Calculated properties

## Sn$_5$S$_3$Se$_7$ (space group Cm)
PET-OMAD-S+D3(BJ) (machine-learned potential) results
lowest optical phonon frequency at Γ (imaginary shown as negative): 37.16 cm^-1

## Li (lithium), slab cut parallel to the (110) plane, about 10 Å thick, with Pb for the outermost Li
PBEsol results
near-Fermi-level density of states (DOS, window half-width ≈ 0.2 eV): 0.471 states/eV per atom

## fluorite CdF2 (space group Fm-3m)
WC results
calculated electronic band gap: 3.14 eV
observed: band gap = 8.0 eV (approximate value)

## MnS$_2$ (manganese disulfide) (space group Pa$\bar{3}$), (001) face, 10.9 Å film
r2SCAN results
WF: 4.63 eV

## Pb$_2$Si$_2$GeC$_3$ (space group Fmm2)
PBEsol results
mean C–neighbor distance (4 nearest neighbors): 2.160 Å

## GaInN$_2$ (space group Cm)
PBEsol results
calculated direct gap E$_g$,dir: 0.457 eV
observed: In0.5Ga0.5N (alloy, wurtzite, P63mc): band gap = 1.75 eV (film, 295 K, optical absorption)

## SiGe (space group R3m), boron-on-silicon substitution (next to 4 Si), 1 in 16
PET-MAD-S 1.6 (machine-learned potential) results
ΔE$_{sub}$: 0.65 eV

## AlWRu (space group P3m1)
PBEsol results
calculated electronic band gap: 0.00 eV

## cubic K3Sb (space group Fm-3m), (110) surface, 11.9 Å film
PBE results
E$_{vac}$ − E$_{VBM}$: 2.66 eV
observed: K3Sb (phase not stated): ionisation energy = 2.6 eV (film, photoelectric threshold energy, photoemission threshold)

## H$_2$FeO$_2$, cobalt-on-iron substitution in a sheet, 1 in 7
r2SCAN results
remark: doubtful: two programs disagree under PBEsol
WF: 1.33 eV

## TiCrAlC (space group P-3m1), (10-10) surface, 10.3 Å film
PBE results
remark: doubtful
surface energy per unit area: 2.75 J m⁻²

## GeSi$_7$ (space group P2$_1$/m), gallium-on-silicon substitution (site 4 of 7), 1 in 28
LDA results
calculated largest energy gap near the Fermi level: 0.250 eV
calculated E$_{LUMO}$ − E$_{HOMO}$: 0.000 eV